DFT results

crystal & symmetry & case & theory & remark & calculated lowest direct bandgap [eV] & experiment \\
\hline
1T-HfSe$_2$ & - & nanosheet, thickness of 4 layers & LDA (VWN) & - & 1.248 & bulk HfSe2 (1T, P-3m1): smallest direct gap 2.02 eV (reflectivity) \\
ordered Ga$_{0.5}$Al$_{0.5}$As & C2 & - & PBE0@PBE & - & 2.248 & - \\
ordered WSe$_{0.25}$S$_{1.75}$ & R3m & nanosheet, thickness of 2 layers & rev-vdW-DF2 & - & 1.731 & - \\
Li$_3$Na$_3$Cl$_4$I$_2$ & P2/m & (110) facet, 10.4 Å thick film & GGA-PBEsol & - & 3.305 & - \\
AlYN$_2$ & R-3m & - & HSE & - & 3.332 & - \\
WSTe & R3m & - & PBE0@PBE & - & 2.789 & - \\
ordered SnS$_{1.5}$Se$_{0.5}$ & Cm & nanosheet, thickness of 2 layers & PBE0@PBE & - & 2.469 & - \\
ordered ZnS$_{0.5}$Se$_{0.5}$ & R3m & (11-20) facet, 3.9 Å thick film & HSE06@PBE & - & 3.713 & - \\
Al2PSb & R3m & (11-20) surface, 4.1 Å film & PBE0@PBE & - & 3.286 & - \\
2H-AlP & - & - & HSE06@PBE & - & 3.226 & AlP (zincblende, F-43m): smallest direct gap 3.63 eV (at zone centre, extrapolated to 0 K) \\
Hf2TiSe6 & R-3 & sheet, 1 layer & optB86b-vdW & doubtful: the gap is so narrow that the bands may be crossed or inverted & 0.564 & - \\
rock-salt ZnO & Fm-3m & (001) surface, 19.2 Å film & HSE06@PBE & - & 3.801 & bulk ZnO (wurtzite, P63mc): band gap 3.37 eV \\
SnZrSr$_2$O$_6$ & I4/m & (100) facet, 8.7 Å thick film & HSE06@PBE & - & 4.243 & - \\
GePbCSn & P3m1 & (11-20) facet, 8.1 Å thick film & LDA & - & 0.481 & - \\
sinoite (Si$_2$N$_2$O) & - & (110) facet, 14.1 Å thick film & GGA-PBEsol & - & 3.938 & - \\
SnGeSi4 & Imm2 & (010) surface, 4.0 Å film, hydrogen-capped & LDA & - & 1.577 & - \\
BeCl2 & P-3m1 & sheet, 2 layers & HSE & - & 7.746 & - \\
ScSbSeTe$_2$ & R3m & nanosheet, 1L nanosheet & HSE03 & - & 1.493 & - \\
ordered GaP$_{0.5}$As$_{0.5}$ & Pmc2$_1$ & (110) facet, 3.4 Å thick film & HSE06@PBE & - & 2.841 & GaP0.5As0.5 (alloy, F-43m): smallest direct gap 2.04 eV (polycrystal, 1e+17 carriers per cm³, 300 K, electroreflectance) \\
InGaAlN3 & P21 & - & r2SCAN+D4 & - & 2.135 & - \\
SiO2 & I-4 & - & LDA & - & 5.497 & SiO2 (P42/mnm): optical gap 8.75 eV (single crystal, 290 K, optical absorption threshold) \\
CsICl$_2$ & R-3m & (10-10) facet, 5.4 Å thick film & HSE06@PBE & - & 3.233 & - \\
FeS$_2$ & - & film with its surfaces parallel to the (001) planes, t ≈ 8 Å, outermost S atoms replaced with Se & LDA & - & 0.308 & - \\
GeSb2Se4 & R3m & sheet, 1 layer & LDA & doubtful: the gap is so narrow that the bands may be crossed or inverted & 0.380 & - \\
α-CsCl & Pm-3m & (110) surface, 17.3 Å film & WC & - & 4.606 & bulk CsCl (Pm-3m): band gap 8.3 eV \\
ZrSSe & R3m & - & PBE+D3(BJ) & doubtful: the gap is so narrow that the bands may be crossed or inverted & 0.993 & - \\
ordered Ge$_{0.5}$Si$_{0.5}$O$_2$ & P-42$_1$m & (001) facet, 11.2 Å thick film & HSE06@PBE & - & 2.886 & - \\
InN & - & (11-20) facet, 7.2 Å thick film & GGA-PBE & - & 0.628 & bulk InN (P63mc): band gap 0.7 eV (photoluminescence) \\
phenacite-type Ge$_3$N$_4$ & - & - & PBE0@PBE & - & 4.174 & - \\
AgHf₂N₃ (11-20) & R-3m & 6.5 Å film & GGA-PBEsol & - & 1.693 & - \\
θ-Al$_2$O$_3$ & C2/m & (100) facet, 5.7 Å thick film & HSE06@PBE & - & 6.077 & bulk Al2O3 (hR10, R-3c): band gap 8.7 eV (ceramic, >99% purity) \\
CsI$_3$ & Pnma & (001) facet, 15.1 Å thick film & r²SCAN & - & 2.192 & bulk CsI3 (Pnma): band gap 1.79 eV (single crystal) \\